Simulation summary

When ordered Nb₀.₇₅Ta₀.₂₅Mo (P4/mmm) is calculated with HSE06 hybrid DFT, the ΔHf is -0.15 eV/atom.
When PtSn₂S₄Se₂ (P3m1) is calculated with PET-OMat-S+D3(BJ) (machine-learned potential), the wavenumber of the lowest-lying optical phonon at the Brillouin zone centre (negative if imaginary) is 28.59 cm⁻¹.
When ordered KSe₀.₅S₀.₅ (P6₃mc) is calculated with HSE06 hybrid DFT, the calculated band gap is 2.15 eV.
We ran GGA-PBEsol on AlB₄N₅ (I4̄m2) (uniaxial [110] strain of -1%) and found that its volume per atom is 6.7 Å³ per atom.
When Sr₂GeS₄ (P2₁/m) is calculated with HSE06 hybrid DFT (remark: doubtful: it includes the strain energy of another functional's geometry), the ΔHf is -1.53 eV/atom.
We ran HSE06+BSE on spinel GeSi₂N₄ (under an applied pressure of 7.5 GPa) and found that its index of refraction n at a wavelength of 589 nm accounting for electron-hole attraction is 2.309.
When Ni₃Ti₂ (C2/m) is calculated with GGA-PBEsol, the wavenumber of the lowest-lying optical phonon at the Brillouin zone centre (negative if imaginary) is 155.2 cm⁻¹.
When cesium peroxide (Cmce) is calculated with HSE06 hybrid DFT, the calculated lowest direct bandgap is 3.285 eV.
When MoZnN₂ (P6₃mc) (+3% isotropic strain within the (101̄0) plane) is calculated with HSE06 hybrid DFT (remark: doubtful), the calculated band gap is 0.29 eV.
When magnesium titanate (C2/m) is calculated with r2SCAN meta-GGA, the volume per atom is 11.5 Å³ per atom. In experiments on MgTiO3 (R-3), the volume is 10.25 Å³/atom (diffraction).
We ran revPBE0 on ordered HgSe₀.₇₅Te₀.₂₅ (P3m1) (in the unit cell of Cd₄Se₃Te) (remark: doubtful: the run may have ended in a false, metastable or unconverged electronic or spin state) and found that its calculated band gap is 0.59 eV.
When ZnHg₂PbSe₄ (Pm) is calculated with PET-MAD-S 1.6 (machine-learned potential), the incompressibility is 36 GPa.
We ran r2SCAN+rVV10 on AlGaSe2 (Cm) (remark: doubtful: it includes the strain energy of another functional's geometry) and found that its ΔHf is -0.74 eV/atom.
We ran HSE06 hybrid DFT on Ag₆S₂Se (I4/mmm) and found that its volume per atom is 20.7 Å³ per atom.
When Mo₃TaTi₂ (Cmmm) (under uniaxial strain of +2% in the [100] direction, other dimensions fixed) is calculated with r2SCAN+SOC, the electronic DOS in a window of about ±0.2 eV centered on the Fermi energy is 1.478 states/eV per atom, the elastic strain energy is 4.788 meV per atom and the longitudinal stress in uniaxial tension (+) or compression (−) is 4.858 GPa.
When WTi4 (C2/m) is calculated with HSE03, the electronic DOS in a window of about ±0.2 eV centered on the Fermi energy is 1.044 states/eV per atom, the arithmetic mean of the Voigt and Reuss shear moduli is 58.00 GPa, the E_VRH is 153.1 GPa, the ν_VRH is 0.320, the longitudinal wave speed cL in a polycrystal is 5.427 km/s and the aggregate shear-wave velocity VS is 2.794 km/s.
We ran GGA-PBEsol on Mg₂K₂Si₂O₇ (P3̄1m) (remark: without LO-TO splitting) and found that its top zone-centre optical mode is 920 cm⁻¹.
When AgSrI₅Br (P1) is calculated with GGA-PBEsol (remark: doubtful: the average over energy may be far from the value at the Fermi level itself, and can even change the other way), the electronic DOS in a window of about ±0.2 eV centered on the Fermi energy is 0.549 states/eV per atom.
When FePd2Cu (P4/mmm) (+1.5% uniaxial strain along [001], other dimensions held) is calculated with PBEsol+SOC, the electronic DOS in a window of about ±0.2 eV centered on the Fermi energy is 0.722 states/eV per atom, the maximum local spin moment is 3.028 Bohr magnetons and the maximum absolute local orbital moment is 0.075 Bohr magnetons.
When ordered SrS₀.₅Se₀.₅ (P4/mmm) (-1.5% isotropic strain within the (110) plane) is calculated with r2SCAN meta-GGA, the lattice parameter a is 4.338 Å, the c-axis length is 6.074 Å, the crystallographic density Dx is 4.160 g/cm^3, the average nearest-neighbour interatomic distance is 3.037 Å, the shortest bond length from S to its first coordination sphere is 3.037 Å and the maximum distance from S to its first-shell neighbors is 3.097 Å.
We ran HSE06 hybrid DFT on PtLa₂Si₃ (Imm2) and found that its electronic DOS in a window of about ±0.2 eV centered on the Fermi energy is 0.348 states/eV per atom.
When ordered WSe₁.₂₅Te₀.₇₅ (P3m1) (under uniaxial strain of +3% in the [11̄00] direction, other dimensions fixed) is calculated with rVV10, the wavenumber of the lowest-lying optical phonon at the Brillouin zone centre (negative if imaginary) is 12.50 cm⁻¹.
When Cd3Hg3Se2S4 (Cm) is calculated with GGA-PBEsol, the arithmetic mean of the Voigt and Reuss shear moduli is 15.44 GPa, the E_VRH is 42.48 GPa, the max. Γ phonon freq. (computed cell) is 280.3 cm⁻¹, the ν_VRH is 0.376, the longitudinal wave speed cL in a polycrystal is 3.458 km/s and the aggregate shear-wave velocity VS is 1.543 km/s.
When MgHg2Be3S6 (Cm) is calculated with GGA-PBEsol, the electron band mass is 0.28 m_e.